Computed values

GaSbBN3 [P3m1] by LAK => theoretical energy gap 0.00 eV
In₂PAs [P3m1, trigonal] by PBE0 => theoretical energy gap 1.23 eV
CoIr2 [P-3m1], +1% biaxial strain in the (0001) plane by DFT-LDA => theoretical energy gap 0.00 eV
LiNbO3-type LiTaO₃ by GLLB-SC => theoretical energy gap 6.28 eV; vs experiment: band gap = 4.5 eV (UV absorption edge)